Task: estimate the r²SCAN+rVV10 result for bloedite (Na2Mg(SO4)2·4H2O).
Answer: B_0 42 GPa
Measurements on it find a bulk modulus of 36 GPa (by x-ray diffraction under pressure, on a single crystal).

Task: estimate the DFT-r2SCAN result for hexagonal Al3Ni2Sc3 [P-62m, No. 189].
Answer: B_0 101 GPa

Task: estimate the DFT-r2SCAN result for SrZnSn2 [P21/m].
Answer: B_0 46 GPa

Q: What does r²SCAN+U give for CuAuF5 [P-1]?
A: The B_0 is 41 GPa.

Task: estimate the r²SCAN+D4 result for monoclinic PtC8S4F12 [P21/c, No. 14].
Answer: B_0 11 GPa

Task: estimate the r²SCAN+rVV10 result for CuTaF6 [R-3].
Answer: B_0 27 GPa

Q: What does r²SCAN+rVV10 give for monoclinic TaZrSe4 [P2/m, No. 10]?
A: The B_0 is 40 GPa.

Q: What does DFT-r2SCAN give for G-phase Fe16Ta6Si7 [Fm-3m, No. 225]?
A: The B_0 is 193 GPa.

Task: estimate the DFT-r2SCAN result for trigonal Ca3P2 (calcium phosphide) [P-3m1, No. 164].
Answer: B_0 44 GPa

Task: estimate the r²SCAN+rVV10 result for AgSbS [Pnma].
Answer: B_0 50 GPa

Q: What does r²SCAN+U give for 1T-NiLi2O2?
A: The B_0 is 129 GPa.

Task: estimate the r²SCAN+U result for tetragonal Mn2CaF6 [P42/mnm, No. 136].
Answer: B_0 86 GPa

Q: What does DFT-r2SCAN give for MnP-type iron monophosphide [Pnma, No. 62]?
A: The B_0 is 169 GPa.
Experimentally, FeP (Pnma) has a bulk modulus of 205 GPa (MnP-type orthorhombic, high-pressure diffraction).

Task: estimate the r²SCAN+rVV10 result for tetragonal SnF4 (tin(IV) fluoride) [I4/mmm, No. 139].
Answer: B_0 63 GPa

Q: What does DFT-r2SCAN give for orthorhombic VCdNaO4 [Cmcm, No. 63]?
A: The B_0 is 91 GPa.

Task: estimate the DFT-r2SCAN result for tetragonal Nb2S [P4/nmm, No. 129].
Answer: B_0 76 GPa

Task: estimate the DFT-r2SCAN result for tetragonal CrPtO4 [I41md, No. 109].
Answer: B_0 253 GPa

Task: estimate the DFT-r2SCAN result for monoclinic Ti5N2 [C2/c, No. 15].
Answer: B_0 183 GPa

Task: estimate the DFT-r2SCAN result for WC-type niobium nitride [P-6m2, No. 187].
Answer: B_0 332 GPa
In experiments on NbN (hexagonal epsilon-NbN, P63/mmc), the bulk modulus is 373.3 GPa (ceramic, 300 K, ultrasonic interferometry).

Q: What does DFT-r2SCAN give for cubic Zr6ScN8 [Fm-3m, No. 225]?
A: The B_0 is 239 GPa.

Q: What does DFT-r2SCAN give for tetragonal SnTi5Sb2 [I4/mcm, No. 140]?
A: The B_0 is 123 GPa.

Task: estimate the DFT-r2SCAN result for hexagonal Ga2Ni3Zr [P63/mmc, No. 194].
Answer: B_0 168 GPa

Task: estimate the DFT-r2SCAN result for cubic Ca3PCl3.
Answer: B_0 44 GPa

Q: What does r²SCAN+rVV10 give for zinc-blende ZnPo?
A: The B_0 is 45 GPa.